Formula & Symmetry & Case & Functional & Remark & Result & expt. \\
\hline
IrSb₃ & #204 & uniaxial strain ε = -1.6% along [111] & r2SCAN & - & E(ε) − E(0) 3.085 meV per atom; uniaxial stress (tension positive) -2.433 GPa & - \\
VCrO₂F₂ & #15 & - & r2SCAN & - & magnetic moment 0.83 μ_B/atom & - \\
HfSnZr₂O₆Te₂ & #42 & - & PBE & doubtful: it includes the strain energy of another functional's geometry & E_form -2.28 eV per atom & - \\
TiSSe & - & sheet & PBE & doubtful & work function φ 5.46 eV & - \\
InBSeF₄ & #216 & - & LDA & doubtful & average DOS within approximately ±0.2 eV of the Fermi level 0.092 states/eV per atom & - \\
HfZr₂N₃ & #11 & uniaxial strain ε = +1% along [100] & PBE & - & average DOS within approximately ±0.4 eV of the Fermi level 0.313 states/eV per atom; E(ε) − E(0) 1.279 meV per atom; uniaxial stress (tension positive) 3.486 GPa & - \\
PtPd₃Ge₂Si₂ & #6 & +4.5% shear, axes [010] and [001] & r2SCAN & - & average nearest-neighbor distance 2.440 Å; smallest first-neighbour distance of silicon 2.406 Å; maximum distance from Si to its first-shell neighbors 2.994 Å & - \\
NaLuS₂ & #166 & +3.6% shear, axes [11̄00] and [112̄0] & PBE & - & lowest Γ-point phonon frequency excluding acoustic modes (imaginary reported as negative) 107.5 cm⁻¹ & - \\
ScS & #225 & with the lattice vectors of SmS & PBEsol & - & average DOS within approximately ±0.2 eV of the Fermi level 0.820 states/eV per atom; Fermi velocity averaged over the Fermi surface 5.052 10⁵ m/s & - \\
NaCl-type GaSb & - & - & r2SCAN & doubtful: it includes the strain energy of another functional's geometry & E_form 0.07 eV per atom & GaSb (F-43m): formation enthalpy -41.86 kJ/mol (298 K) \\
CsPbBr2I & Amm2 & - & PBEsol & - & CBM effective mass 0.26 mₑ & - \\
PbVSe3 & Pm-3m & - & r2SCAN+rVV10 & not the ground state; doubtful & magnetic moment 0.23 μ_B/atom & - \\
BC₂N & #25 & uniaxial strain ε = +1.5% along [010] & HSE06@PBE & - & calculated bandgap 2.91 eV & unstrained BC2N (phase not stated): band gap 2.0 eV \\
YPtZn & #107 & - & PBEsol & - & cell length a 3.508 Å; unit cell dimension c 9.052 Å; density 10.42 g/cc; average nearest-neighbor distance 2.794 Å; smallest first-neighbour distance of yttrium 2.820 Å; maximum distance from Y to its first-shell neighbors 3.010 Å & - \\
In2Ga3Al3N8 & Cm & - & PBEsol & - & calculated bandgap 1.26 eV & - \\
TiTaRuCu & F-43m & at 6 GPa & MACE-MPA-0 (machine-learned potential) & - & lowest Γ-point phonon frequency excluding acoustic modes (imaginary reported as negative) 119.1 cm⁻¹ & - \\
InGa₂P₃ & #146 & under 4.5 GPa pressure & revPBE & - & calculated E_g^dir 1.074 eV & - \\
alpha-quartz SiO₂ & #154 & +0.5% (0001) biaxial strain & PBEsol & - & average volume per atom 12.9 Å³ per atom & unstrained SiO2 (P3221): volume 12.56 Å³/atom (298 K, diffraction) \\
AlCu & #166 & - & LDA & - & average DOS within approximately ±0.2 eV of the Fermi level 0.303 states/eV per atom; Fermi velocity averaged over the Fermi surface 9.751 10⁵ m/s & - \\
ZrTiS₃Se & #156 & +3.6% shear, axes [11̄00] and [0001] & HSE06 & - & calculated bandgap 0.66 eV & - \\
Zr₂PtNiGe₂ & #115 & - & r2SCAN+rVV10 & doubtful: it includes the strain energy of another functional's geometry & E_form -0.98 eV per atom & - \\
Cd3SeTe2 & Imm2 & +2.4% shear strain between [010] and [100] & PBEsol & - & average nearest-neighbor distance 2.690 Å; smallest first-neighbour distance of cadmium 2.634 Å; maximum distance from Cd to its first-shell neighbors 2.803 Å & - \\
NbAl2 & I4/mmm & at 9 GPa & PBE & without LO-TO splitting & highest phonon wavenumber at q = 0 (without LO–TO splitting) 358 cm⁻¹ & - \\
Nb₃IrCo₄B₂ & #127 & - & PBE & - & average volume per atom 12.2 Å³ per atom & - \\